Computed values

| Compound | Space group | System | Method | Result | experiment |
|---|---|---|---|---|---|
| tetragonal AsGaO₂S | P4mm, No. 99 | - | PBEsol | hole effective mass m_h* harmonically averaged over directions 0.545 mₑ | - |
| monoclinic C₁₈H₁₀Cl₂N₂O₄ | P2₁/c, No. 14 | external pressure of 6 GPa | optPBE-vdW | atomic volume 8.6 Å^3/atom | C18H10Cl2N2O4 (P21/c) at ambient pressure: volume = 10.73 Å³/atom (300 K, diffraction) |